Compound  Space group  Case  lab value  Functional  Remark  Result
cadmium zinc indium oxide CdZnIn₄O₈  F4̄3m, cubic  uniaxially strained by +1.5% along [001], zero transverse strain  -  DFT-r2SCAN  -  E_strain 1.607 meV atom⁻¹; uniaxial stress σ (positive in tension) 2.917 GPa
cesium gold oxide CsAuO  Cmcm, orthorhombic  -  -  DFT-r2SCAN  -  calculated E_g 1.75 eV
WMo7N8  Cm  -1.5% biaxial strain in the (010) plane  -  DFT-r2SCAN  -  d_max from Mo to its first coordination shell 2.238 Å; strain along the (010) plane normal 1.624 %
Pd₂Se₃S  P2₁, monoclinic  -  -  TPSS  doubtful: it includes the strain energy of another functional's geometry  formation energy per atom -0.20 eV/atom
SiGe  P3m1, trigonal  +3% (0001) biaxial strain  -  MACE-MPA-0 (machine-learned potential)  -  cell volume per atom 22.8 Å³ per atom
PtCuCo  F-43m  -  -  DFT-PBE  -  cell volume per atom 15.0 Å³ per atom
GaBPAs  R3m, rhombohedral  -  -  r²SCAN+rVV10  -  calculated minimum direct band gap 0.589 eV
tantalum niobium carbide TaNb₂C₃  P3̄m1, trigonal  at the lattice parameters of TaNb₂N₃  -  DFT-r2SCAN  -  density of states within about 0.2 eV of the Fermi energy 0.310 states/eV per atom
MoWS₂Se₂  Pm, monoclinic  -0.5% (001) biaxial strain  -  GFN1-xTB (tight binding)  -  orientationally averaged effective hole mass (harmonic average) 1.024 mₑ; E_strain 0.557 meV atom⁻¹; average in-plane stress (tensile positive) -0.983 GPa
W-Pt-Al compound W₆PtAl  Pm3̄, cubic  +1% (001) biaxial strain  -  PET-OMAD-S (machine-learned potential)  -  cell volume per atom 15.6 Å³ per atom
Ga₃PAs₂  P3m1, trigonal  -  -  DFT-PBEsol  -  K_0 75 GPa
β-H₂CdO₂  -  -  H2CdO2 (P-3m1): band gap = 4.45 eV (nanostructure, 40 nm, optical absorption)  WC  -  calculated E_g 1.56 eV
Ga₄As₃N  P4̄3m, cubic  -  -  DFT (LDA)  -  cell volume per atom 19.1 Å³ per atom
indium gallium aluminum phosphide InGaAlP₃  P3m1, trigonal  -  -  PBE+D3  -  orientationally averaged effective hole mass (harmonic average) 0.295 mₑ
GeBiInTe4  -  sheet  -  DFT-PBE  doubtful  VBM depth below vacuum 5.17 eV
LaGe₂TaO₆  C2/m, monoclinic  -  -  DFT-PBEsol  doubtful  orientationally averaged effective hole mass (harmonic average) 1.196 mₑ
FeCoNi  P3m1  -  -  revTPSS  -  calculated E_g 0.00 eV
BeLu2P2S  P-6m2  -  -  SevenNet-0 (machine-learned potential)  -  formation energy per atom -1.05 eV/atom
Al₂Ga₂P₃As  Pm, monoclinic  +3.6% [100] uniaxial strain  -  DFT-PBEsol  -  cell volume per atom 21.3 Å³ per atom
Pd₂GeBi  Cm, monoclinic  at a pressure of 7.5 GPa  -  SevenNet-0 (machine-learned potential)  -  cell volume per atom 18.2 Å³ per atom
TiPt3Se8  C2/m  -1.2% biaxial strain in the (100) plane  -  r²SCAN+D3(BJ)  -  calculated E_g 0.00 eV
tungsten titanium oxide WTiO₄  Cmmm, orthorhombic  +1% [001] uniaxial strain  -  DFT-PBEsol  -  d_max from W to its first coordination shell 2.017 Å; ⟨ε_⊥⟩ -0.315 %
SnGeTe₄  -  nanosheet  -  DFT-PBE  -  density of states within about 0.2 eV of the Fermi energy 0.657 states/eV per atom
thallium aluminum antimonide TlAlSb₂  P4̄m2, tetragonal  -  -  DFT-HSE06  -  calculated minimum direct band gap 0.164 eV